Calculated properties

- Ti4CuRh (P4/mmm): DFT-r2SCAN ρ 6.458 g/cc, average nearest-neighbour interatomic distance 2.683 Å, a-axis lattice constant 3.015 Å, lattice parameter c 10.12 Å, mean bond length between the Cu site and its 8 nearest neighbours 2.695 Å
- orthorhombic CrB: DFT-r2SCAN electronic DOS in a window of about ±0.2 eV centered on the Fermi energy 0.595 states/eV per atom, average Fermi velocity 3.688 10⁵ m/s
- trigonal In$_2$SnSTe$_2$ (P3m1): r2SCAN-L (remark: doubtful: it relaxed to a cell whose proportions differ from the given one's by over 8%) electronic DOS in a window of about ±0.2 eV centered on the Fermi energy 0.148 states/eV per atom
- triclinic C$_{20}$H$_{16}$Br$_2$ (P$\bar{1}$), at p = 3 GPa: HSE06+D3 volume per atom 9.0 Å^3/atom [lab value: C20H16Br2 (P-1) at ambient pressure: volume 10.60 Å³/atom (133 K, diffraction)]
- orthorhombic Ti$_2$Co$_3$NiSi$_4$ (C222): DFT-r2SCAN volume per atom 12.6 Å^3/atom
- rhombohedral CdHfF$_6$ (R$\bar{3}$): DFT-HSE06 (remark: doubtful: it includes the strain energy of another functional's geometry) formation energy per atom -3.41 eV per atom
- Eu2MnH6 (P-3m1): MACE-MPA-0 (machine-learned potential) lowest optical-branch frequency at the BZ center (negative for an imaginary mode) 98.03 cm⁻¹
- Hg3S2Se (R3m): MACE-MPA-0 (machine-learned potential) Hill shear modulus 13.52 GPa, isotropic Young's modulus in the Voigt–Reuss–Hill (VRH) scheme 36.82 GPa, elastic stiffness constant C$_{11}$ 62.89 GPa, elastic stiffness constant C$_{12}$ 37.44 GPa, elastic stiffness constant C$_{13}$ 30.78 GPa, elastic stiffness constant C$_{33}$ 77.41 GPa
- orthorhombic Ru$_6$Ag$_6$CuNi$_3$ (Fmm2): SevenNet-l3i5 (machine-learned potential) bulk modulus B$_0$ 162 GPa
- Zr5Al2Ge3 (R-3m): HSEsol volume per atom 20.7 Å^3/atom
- monoclinic RbCrS$_2$ (C2/c), using the RbCrSe$_2$ cell parameters: PBEsol+DMFT largest paramagnetic-state d-shell local moment at long times 2.795 μB, max. instantaneous d moment 3.141 μB
- LiSr2RuO6 (I4/m): N12 electronic DOS in a window of about ±0.2 eV centered on the Fermi energy 0.523 states/eV per atom, spin polarization around the Fermi energy 33.23 %, max. atomic spin moment m$_s$ 0.336 μB